Computed values

- NbNi6Ge (P-6m2): HSE06 hybrid DFT calculated electronic band gap 0.00 eV
- Zr2CuZn (P4/mmm): DFT (PBEsol) calculated electronic band gap 0.00 eV
- BiInSb2S6 (Cm), at 4 GPa: vdW-DF3-opt1 calculated electronic band gap 0.54 eV
- Cu₅Sn (C2, No. 5): r2SCAN meta-GGA calculated electronic band gap 0.00 eV [observed: Cu5Sn (phase not stated): band gap 0 eV (metallic, no gap)]
- NaLaS₂ (R3̄m, No. 166): HSE06 hybrid DFT calculated electronic band gap 3.42 eV
- MgS (I4̄m2, No. 119), at the lattice parameters of MnS: r2SCAN+SOC calculated electronic band gap 4.00 eV
- Fe₆TlGe (P4/mmm, No. 123): HSE06 hybrid DFT calculated electronic band gap 0.00 eV
- SrAgO₂ (P4/mmm, No. 123), under uniaxial strain of +1.6% in the [001] direction, other dimensions fixed: HSE06 hybrid DFT calculated electronic band gap 0.00 eV
- ScGaAl₂N₄ (Cmmm, No. 65), under uniaxial strain of +1.5% in the [100] direction, other dimensions fixed: B1WC calculated electronic band gap 3.31 eV
- B₂NP (P4̄m2, No. 115): HSE06 hybrid DFT calculated electronic band gap 2.15 eV
- MoWGe₂Si₂ (C2/m, No. 12): HISS calculated electronic band gap 0.00 eV
- cubic diamond (C): DD-r2SCANH calculated electronic band gap 5.59 eV [observed: band gap 5.3 eV (diamond, 298 K)]
- Ge₃Si (R3m, No. 160), under biaxial strain of -1% in the (0001) plane: HSE12 calculated electronic band gap 1.16 eV
- Li₄RaSb₂ (R3̄m, No. 166), (0001) plane strained biaxially by +1%, remaining dimensions unchanged: HSEsol calculated electronic band gap 1.03 eV
- HgGa₂Se₄ (P4̄2m, No. 111): evGW0@r2SCAN calculated electronic band gap 1.70 eV [observed: HgGa2Se4 (I-4): band gap 1.95 eV (single crystal, photoelectric measurements)]
- α-cristobalite GaPO₄: r2SCAN+D3(BJ)-ATM calculated electronic band gap 5.37 eV [observed: GaPO4 (P3121): band gap 7.1 eV]
- CaNiCuSi₂ (I4̄m2, No. 119): HSE12s calculated electronic band gap 0.00 eV
- Zn₂GeSiN₄ (I4̄2m, No. 121), uniaxial [001] strain of -1%: DFT (PBEsol) calculated electronic band gap 1.83 eV
- GaSc₃Se₃Te₃ (Pm, No. 6): HSE06 hybrid DFT calculated electronic band gap 0.94 eV
- Mo₂RuNi (Cmmm, No. 65): OFR2 calculated electronic band gap 0.00 eV
- AlBN₂ (P4̄m2, No. 115), under biaxial strain of +0.75% in the (110) plane: DD-r2SCANH calculated electronic band gap 5.17 eV
- half-Heusler LuNiSb, at p = 8 GPa: mBJ calculated electronic band gap 0.23 eV
- La₂SnSe (R3̄m, No. 166): r2SCAN meta-GGA calculated electronic band gap 0.00 eV
- A15 Mo₃Sn (Pm3̄n, No. 223), under biaxial strain of -1.6% in the (110) plane: r2SCAN+SOC calculated electronic band gap 0.00 eV